MoNbH4 (space group #123) was studied in r²SCAN, where its formation energy equals -0.11 eV/atom.
Within r²SCAN, Th3Cu2P2O4 (space group #166) is found to have a formation energy of -2.65 eV/atom.
Within r²SCAN, TaSn2ScO6 (space group #160) is found to have a formation energy of -2.52 eV/atom.
Ti4TaMo2In (space group P4/mmm) (no spin) was studied in r²SCAN, where its formation energy equals -0.12 eV/atom.
Within r²SCAN, Th2SiP6O21 (space group #165) is found to have a formation energy of -2.80 eV/atom.
GaFe2CuTe4 (space group #121) was studied in r2SCAN+rVV10, where its formation energy equals -0.13 eV/atom.
Ni5Be3Si4 (space group R-3m) was studied in r²SCAN, where its formation energy equals -0.46 eV/atom.
Within r²SCAN, rhombohedral perovskite CsGeI3 is found to have a formation energy of -0.94 eV/atom.
Within r²SCAN, Hg2Ag2BaO4 (space group #125) is found to have a formation energy of -0.95 eV/atom.
Ni2Po2Cl (space group #156) was studied in r²SCAN, where its formation energy equals -0.28 eV/atom.
Within r²SCAN, orthorhombic Cu5CsS3 is found to have a formation energy of -0.48 eV/atom.
In experiments on HgSe (F-43m), the formation enthalpy is -43.3 kJ/mol. cinnabar-type HgSe was studied in optB86b-vdW, where its formation energy equals -0.16 eV/atom.
ZnCs2GeCl6 (space group #160) was studied in r2SCAN+rVV10, where its formation energy equals -1.64 eV/atom.
VTaO5 (space group #63) was studied in LDA, where its formation energy equals -2.89 eV/atom.
SnP2O7 (space group #148) was studied in r2SCAN+rVV10, where its formation energy equals -2.27 eV/atom.
Within r²SCAN, CdLiPS4 (space group #82) is found to have a formation energy of -0.75 eV/atom.
Within r2SCAN+rVV10, ZrHg3Se2Cl6 (space group #14) is found to have a formation energy of -1.28 eV/atom.
tetragonal Ti2BiKO6 (space group #99) was studied in r²SCAN, where its formation energy equals -2.62 eV/atom.
Ni3Ga2Al (space group P6/mmm) was studied in r²SCAN, where its formation energy equals -0.43 eV/atom.
BeCoLaSi2 (space group #107) was studied in r²SCAN, where its formation energy equals -0.41 eV/atom.
When MoO3 (Pnma) is measured, the formation enthalpy is -744.6 kJ/mol, or -1.929 eV/atom (298 K). Within r²SCAN, MoO3-II is found to have a formation energy of -2.04 eV/atom.
In experiments on Zn2P2O7 (C2/c), the formation enthalpy is -600 kcal/mol (single crystal, 298.15 K). β-Zn2P2O7 was studied in r²SCAN, where its formation energy equals -2.18 eV/atom.
Within r²SCAN, Be3PtIr5 (space group #107) is found to have a formation energy of -0.43 eV/atom.
Within r²SCAN, MgBa2F6 (space group #164) is found to have a formation energy of -4.07 eV/atom.
Ga3Ni5 (space group #65) was studied in r²SCAN, where its formation energy equals -0.36 eV/atom.
Cd2SeS (space group Pmc21) was studied in HSE06, where its formation energy equals -0.76 eV/atom.
Within r²SCAN, InNaO2 (space group #194) is found to have a formation energy of -1.86 eV/atom.
Within r2SCAN+rVV10, CaAu2 (space group P6/mmm) is found to have a formation energy of -0.70 eV/atom.
Within r²SCAN, K2Na4S3 (space group I4/mmm) is found to have a formation energy of -1.28 eV/atom.
LiAsP2O7 (space group #14) was studied in r²SCAN, where its formation energy equals -2.08 eV/atom.
LiMg2Ga (space group P63/mmc) was studied in r²SCAN, where its formation energy equals -0.17 eV/atom.
Experimentally, BiTeCl (P63mc) has a formation enthalpy of -165.2 kJ/mol, or -0.5709 eV/atom (298 K, from decomposition vapour pressure data). Within r2SCAN+rVV10, BiTeCl (space group #11) is found to have a formation energy of -0.68 eV/atom.